When cubic Pd$_7$Cd (space group Fm$\bar{3}$m, no. 225) is calculated with DFT (r2SCAN), the density ρ is 11.52 g/cm3, the average distance from each atom to its closest neighbor is 2.795 Å, the lattice constant a is 7.906 Å and the average of the 12 shortest interatomic distances from the Cd site is 2.795 Å.

When tetragonal Ta$_8$In (space group I4/mmm, no. 139) is calculated with DFT (r2SCAN), the density ρ is 15.65 g/cm3, the average distance from each atom to its closest neighbor is 2.837 Å, the lattice constant a is 9.861 Å, the unit-cell parameter c is 3.410 Å and the average of the 14 shortest interatomic distances from the In site is 3.107 Å.

When tetragonal yttrium oxyiodide (space group P4/nmm, no. 129) is calculated with rVV10, the density ρ is 5.327 g/cm3, the average distance from each atom to its closest neighbor is 2.642 Å, the lattice constant a is 3.959 Å, the unit-cell parameter c is 9.221 Å and the average of the 4 shortest interatomic distances from the Y site is 2.264 Å. As measured, YOI (P4/nmm) has a = 3.92 Å.

We ran DFT (r2SCAN) on CoPt2Pd5 (space group I4/mmm) (spins alternating (001) planes) and found that its density ρ is 13.88 g/cm3 and its average distance from each atom to its closest neighbor is 2.712 Å.